orthorhombic RuS2 (ruthenium disulphide) in Pnnm
functional: LAK
remark: doubtful: it includes the strain energy of another functional's geometry
ΔH_f: -0.6 eV per atom
measured: RuS2 (Pa-3): formation enthalpy = -206 kJ/mol, or -0.711 eV per atom

tetragonal Mg3BeO4 in I-42m
functional: DFT (PBEsol)
ΔH_f: -2.7 eV per atom

monoclinic AlGaLa2O6 in C2/m
functional: SevenNet-0 (machine-learned potential)
ΔH_f: -3.0 eV per atom

monoclinic ZnSn2MgO4 in Pm
functional: vdW-DF
remark: doubtful: it includes the strain energy of another functional's geometry
ΔH_f: -1.6 eV per atom

trigonal TiPbCO in P3m1
functional: MACE-MPA-0 (machine-learned potential)
remark: doubtful: it includes the strain energy of another functional's geometry
ΔH_f: -0.7 eV per atom

Ti2PbSnO6 in Pmm2
functional: SevenNet-l3i5 (machine-learned potential)
ΔH_f: -1.7 eV per atom

AlN (aluminum nitride), two-dimensional crystal
functional: DFT (PBE)
ΔH_f: -0.9 eV per atom

Cd3Be3SSe5 in P3m1
functional: DFT (PBE)
ΔH_f: -0.6 eV per atom

orthorhombic CuPt in Amm2
functional: DFT (r2SCAN)
remark: doubtful: it includes the strain energy of another functional's geometry
ΔH_f: 0.0 eV per atom

monoclinic PtTaTe4 in P2/m
functional: rVV10
ΔH_f: -0.2 eV per atom

hexagonal ReTiS2Te2 in P-6m2
functional: PBE+D3(BJ)
ΔH_f: -0.6 eV per atom

monoclinic Al6TaNb in C2/m
functional: WC
remark: doubtful: it includes the strain energy of another functional's geometry
ΔH_f: -0.4 eV per atom

tetragonal PtSr2SO6 in I4/m
functional: MACE-MPA-0 (machine-learned potential)
ΔH_f: -1.6 eV per atom

B2NAs in Amm2
functional: DFT-LDA
remark: doubtful: it includes the strain energy of another functional's geometry
ΔH_f: 0.0 eV per atom

orthorhombic AgNS2 in Imm2
functional: r2SCAN+D3(BJ)
ΔH_f: 0.4 eV per atom

Ti3VO8 in C2/m
functional: DFT (PBE)
ΔH_f: -2.8 eV per atom

orthorhombic Zr3HfSi8 in C222
functional: DFT (PBE)
ΔH_f: -0.5 eV per atom

trigonal MoTiN2 in P-3m1
functional: DFT (PBEsol)
ΔH_f: -1.2 eV per atom

rhombohedral Zn2CuIrSc4 in R-3m
functional: optB88-vdW
remark: doubtful: it includes the strain energy of another functional's geometry
ΔH_f: -0.6 eV per atom

tetragonal Al2YLaO6 in I-42m
functional: WC
remark: doubtful: it includes the strain energy of another functional's geometry
ΔH_f: -3.6 eV per atom

orthorhombic IrCo5MoW in Amm2
functional: BLYP
remark: doubtful: it includes the strain energy of another functional's geometry
ΔH_f: -0.1 eV per atom

ErTlSe2 in R-3m
functional: DFT (PBEsol)
ΔH_f: -1.3 eV per atom

hexagonal Mn2Ta in P6_3/mmc
functional: MACE-MPA-0 (machine-learned potential)
ΔH_f: -0.3 eV per atom
measured: formation enthalpy = -43 kJ/mol (give or take 0.026, by direct synthesis calorimetry)

Sb2TiFeO6 in Pmm2
functional: DFT (r2SCAN)
remark: not the ground state; doubtful: it includes the strain energy of another functional's geometry
ΔH_f: -1.9 eV per atom

CaMg14Nb in P-6m2
functional: rev-vdW-DF2
remark: doubtful: it includes the strain energy of another functional's geometry
ΔH_f: 0.1 eV per atom

tetragonal TaInCa2O6 in I4/m
functional: DFT (PBEsol)
ΔH_f: -2.7 eV per atom

VFeF6 in P42/mcm
functional: PBE+U
ΔH_f: -2.8 eV per atom

cubic PbCo3N in Pm-3m
functional: DFT (r2SCAN)
remark: doubtful
ΔH_f: 0.2 eV per atom

Cd4S2TeSe in P-4m2
functional: PET-OMat-S (machine-learned potential)
ΔH_f: -0.6 eV per atom

rhombohedral Ta4ZrC5 in R-3m
functional: DFT (PBEsol)
ΔH_f: -0.7 eV per atom

rhombohedral InAlLuScO6 in R3
functional: DFT (PBE)
ΔH_f: -2.8 eV per atom

orthorhombic SnC2O6 in C222
functional: SevenNet-l3i5 (machine-learned potential)
ΔH_f: -0.9 eV per atom